First-principles data

We ran PBEsol on Mo2WRu3Ni6 in No. 12 (remark: without LO-TO splitting) and found that its highest optical phonon frequency at Γ is 260 1/cm.

When PbNbP2O8 in No. 12 is calculated with PBEsol (remark: without LO-TO splitting), the highest optical phonon frequency at Γ is 1147 1/cm.

When NiAs-type barium oxide (ε = +2.4% along [1-100], all other strain components zero) is calculated with PBEsol (remark: without LO-TO splitting), the highest optical phonon frequency at Γ is 417 1/cm. Measurements on unstrained BaO (Fm-3m) find a highest zone-centre phonon of 146 cm⁻¹ (infrared TO mode).

We ran PBEsol on Ru5Ni in No. 187 (remark: without LO-TO splitting) and found that its highest optical phonon frequency at Γ is 276 1/cm.